Computed values

Cr2O5 (Pmmn), sheet, 1 layer | revPBE (remark: doubtful) | EA 5.82 eV
rhombohedral ordered Mg0.5Cd0.5Se(11-20) slab (R3m), film thickness 8.6 Å | HSE06@PBE | EA 3.76 eV
alpha-cristobalite-like carbon dioxide(100) slab, film thickness 4.1 Å | DFT-LDA | EA 3.71 eV
ordered BiSbSe0.5Te2.5, atomically thin sheet | DFT-LDA | EA 4.80 eV
orthorhombic ordered Cd0.8Zn0.2S0.6Se0.4(100) slab (Imm2), film thickness 8.2 Å | optB86b-vdW | EA 4.38 eV
3R-tungsten(IV) sulfide, atomically thin sheet, 2 layers thick | LDA+SOC (remark: doubtful) | EA 4.20 eV
Al2TeSe, neutral Te-on-Se antisite in a sheet, 36-atom cell | HSE06@PBE (remark: doubtful) | EA 3.28 eV
Tl3Br2I (P-6m2), (11-20) surface, 9.1 Å film | r2SCAN meta-GGA | EA 2.55 eV
Sb2STe2 (R3m), sheet, 1 layer | PBE+D3(BJ) (remark: doubtful) | EA 3.92 eV
Al2CO (P-6m2), (11-20) surface, 5.1 Å film | HSE06@PBE | EA 2.64 eV
tetragonal ordered Rb0.5K0.5Br0.5I0.5(110) slab (P4/mmm), film thickness 10.6 Å | GGA-PBE | EA 1.74 eV
wurtzite cadmium monosulfide(10-10) slab (P6_3mc), film thickness 14.6 Å | r2SCAN meta-GGA | EA 4.45 eV [experimental value: CdS (P63mc): electron affinity = 4.8 eV (single crystal, photoemission)]
rhombohedral F2LuSe2Y(11-20) slab (R-3m), film thickness 8.1 Å | HSE06 hybrid DFT | EA 2.66 eV
ferroelectric orthorhombic zirconium(IV) oxide(100) slab, film thickness 10.5 Å | DFT-LDA | EA 4.19 eV [experimental value: ZrO2 (phase not stated): electron affinity = 2.07 eV]
tetragonal BiSbSr4(100) slab (I4mm), film thickness 5.0 Å | vdW-DF-cx | EA 0.52 eV
trigonal AlBP2(11-20) slab (P3m1), film thickness 7.0 Å | GGA-PBE | EA 4.07 eV
monoclinic O3SSc4Se2(100) slab (C2), film thickness 13.2 Å | GGA-PBE (remark: doubtful: the cells may differ in a second way, such as a distortion that only some of them made, so their differences needn't come from the stated change) | EA 3.92 eV
SeTeW, atomically thin sheet | GGA-PBE (remark: doubtful) | EA 3.80 eV
tetragonal GaIn2P3(100) slab (I-4m2), film thickness 8.1 Å | WC | EA 3.91 eV
Rh2O3 (R-3c), (0001) surface, 9.4 Å film | HSE06 hybrid DFT | EA 4.19 eV
monoclinic bismuth antimonide (BiSb) (P2_1/m), (010)-oriented surface, film thickness 11.2 Å | rVV10 | EA 4.52 eV
GaAlNAs (P3m1), (11-20) surface, 3.5 Å film | GGA-PBEsol | EA 3.21 eV
orthorhombic ordered SnS0.5Se0.5(100) slab (Pmn2_1), film thickness 8.2 Å | RPBE | EA 3.93 eV
hexagonal Ga3NO3(0001) slab (P6_3/m), film thickness 6.2 Å | GGA-PBEsol | EA 4.66 eV
rhombohedral ordered Ba0.5Ca0.5F2(11-20) slab (R-3m), film thickness 6.2 Å | PW91 | EA 1.06 eV
trigonal SSeW (P-3m1), atomically thin sheet, 4 layers thick | HSEsol | EA 4.31 eV
diamond-cubic Ge (Fd-3m), (111) surface, 6.7 Å film, hydrogen-capped | HSEsol | EA 3.85 eV
zinc-blende ZnS(110) slab (F-43m), film thickness 5.8 Å | r2SCAN meta-GGA | EA 3.39 eV [experimental value: electron affinity = 3.8 eV ((110) face, photoemission ionisation energy minus band gap)]
monoclinic MoSSe (Cm), atomically thin sheet, number of layers: 1 | rev-vdW-DF2 | EA 4.23 eV
In3PAsSb (Imm2), (100) surface, 8.7 Å film | GGA-PBEsol | EA 4.06 eV
monoclinic ordered Ge0.5Sn0.5O2(001) slab (P2_1/c), film thickness 5.1 Å | GGA-PBE | EA 6.21 eV
rhombohedral AsPbSbSi (R3m), atomically thin sheet, number of layers: 1 | rev-vdW-DF2 (remark: doubtful) | EA 4.43 eV